trigonal KLiBeTe$_{2}$ (space group No. 156) by vdW-DF3-opt2 (remark: without LO-TO splitting) → maximum zone-center phonon frequency (no LO-TO splitting) 460 cm^-1
trigonal Mg$_{3}$Cd$_{3}$Se$_{5}$Te (space group No. 156), -1.6% strain applied along the [0001] axis by vdW-DF2 → volume 31 Å³/atom
BaSrBiTaO6 (space group R3) by r2SCAN+D3(BJ)-ATM → Γ-point frequency of the computational cell's topmost phonon branch 774.6 cm^-1, mixing enthalpy with respect to R-3 Ba$_{2}$BiTaO$_{6}$ and R-3 Sr$_{2}$BiTaO$_{6}$ 5.197 meV/atom
wurtzite BeTe (space group P63mc), at 4 GPa by HSE06 hybrid DFT → calculated energy band gap 2.7 eV [lab value: BeTe (zinc blende, F-43m) at ambient pressure: band gap = 2.8 eV (300 K, indirect, optical reflection)]
KRb3Sr4Bi4 (space group #107), (001) in-plane biaxial strain of +1.2% by DFT (PBEsol) → calculated energy band gap 0.6 eV
CuAu-ordered copper gallium sulfide by GW (G0W0 from r2SCAN) → calculated energy band gap 1.3 eV [lab value: CuGaS2 (chalcopyrite, I-42d): band gap = 2.49 eV (direct)]
rhombohedral Cs$_{3}$K$_{2}$AgSb$_{2}$ (space group No. 166) by DFT (PBEsol) → effective mass of electrons 0.19 m_0
rhombohedral double perovskite Ba$_{2}$BiSbO$_{6}$, (0001) in-plane biaxial strain of -2% by DD-RSH-CAM → calculated lowest direct bandgap 4.903 eV
orthorhombic Hf$_{3}$VO$_{8}$ (space group No. 71) by HSE06 hybrid DFT → ΔE$_{f}$ -3.3 eV/atom
InGaAl3As5 (space group Imm2) by r2SCAN+SOC → calculated energy band gap 1.4 eV
tetragonal CaPtLi$_{2}$ (space group No. 123) by HSE06 hybrid DFT → bulk modulus B 38 GPa
trigonal NbMoSe$_{3}$Te (space group No. 156) by vdW-DF-cx → volume 22 Å³/atom
monoclinic AgCdAlSe$_{3}$ (space group No. 8) by r2SCAN meta-GGA → min. optical phonon freq. at Γ (imag. as negative) 30.01 cm^-1
orthorhombic cobalt monoboride (space group No. 63) by r2SCAN meta-GGA → D(E) averaged from about 0.2 eV below to about 0.2 eV above E$_{F}$ 0.326 states/eV per atom, ⟨v$_{F}$⟩ 3.291 10⁵ m/s, Hill shear modulus 165.8 GPa, VRH Young's modulus 424.1 GPa, Poisson's ratio from the Hill-averaged bulk and shear moduli 0.280, isotropic aggregate V$_{P}$ 8.450 km s⁻¹
trigonal Zr$_{3}$S$_{4}$Te$_{2}$ (space group No. 156) by vdW-DF3-opt2 → ΔE$_{f}$ -1.4 eV/atom
InGaAl2Sb2As2 (space group Cm), ε = +3.6% along [010], all other strain components zero by vdW-DF-C09 → calculated lowest direct bandgap 0.195 eV
L10 IrMn, +2.25% strain applied along the [001] axis by DFT-LDA → net magnetic moment μ 0.0 μB/atom
TaBiO5 (space group C2/c) by vdW-DF → ΔE$_{f}$ -1.8 eV/atom
tetragonal Sr$_{3}$CaS$_{4}$ (space group No. 123) by r2SCAN meta-GGA → direction-averaged hole mass m$_{h}$ (harmonic mean) 0.557 m_0
triclinic GaBr$_{2}$I (space group No. 2), under 8 GPa pressure by DFT-LDA → volume 24 Å³/atom
LiYS2 (space group I41/amd), -1.6% biaxial strain in the (001) plane by mBEEF → strain energy per atom 5.554 meV/atom, average in-plane stress (tensile positive) -2.713 GPa
orthorhombic Cd$_{4}$SSe$_{2}$Te (space group No. 38) by PET-OMAD-S (machine-learned potential) → bulk modulus B 49 GPa
tetragonal TaNb$_{2}$N$_{3}$ (space group No. 123) by r2SCAN meta-GGA → volume 13 Å³/atom
tetragonal Ru$_{2}$GeZn (space group No. 123) by HSE06 hybrid DFT → min. optical phonon freq. at Γ (imag. as negative) 100.4 cm^-1
cubic SrAg$_{5}$ (space group No. 216) by MS-B86bl → volume 21 Å³/atom [lab value: SrAg5 (P6/mmm): volume = 21.47 Å³/atom (diffraction)]
rhombohedral ZrTaC (space group No. 160), cell parameters taken from TiTaC by mBEEF → basal-plane ρλ 10.81 10⁻¹⁶ Ω m², out-of-plane (c-axis) ρλ product 8.224 10⁻¹⁶ Ω m²
ZnAlAsS (space group R3m), +3% biaxial strain in the (10-10) plane by PET-MAD-S 1.6 (machine-learned potential) → volume 22 Å³/atom
rhombohedral SrPtAuZn (space group No. 160) by DFT (PBEsol) → ΔE$_{f}$ -0.6 eV/atom
tetragonal LuZrTi$_{2}$P$_{2}$ (space group No. 107), (001) biaxial strain, ε$_{∥}$ = +1.5%, ε$_{⊥}$ = 0 by DFT (PBEsol) (remark: without LO-TO splitting) → maximum zone-center phonon frequency (no LO-TO splitting) 339 cm^-1
Na2ScO6Cl (space group R-3) by r2SCAN meta-GGA → ΔE$_{f}$ -1.2 eV/atom
hexagonal copper(III) fluoride (space group No. 182), (10-10) in-plane biaxial strain of -2% by BLYP+D3(BJ) → min. optical phonon freq. at Γ (imag. as negative) 147.1 cm^-1
HgSbOSe (space group C2) by r2SCAN meta-GGA (remark: without LO-TO splitting) → maximum zone-center phonon frequency (no LO-TO splitting) 543 cm^-1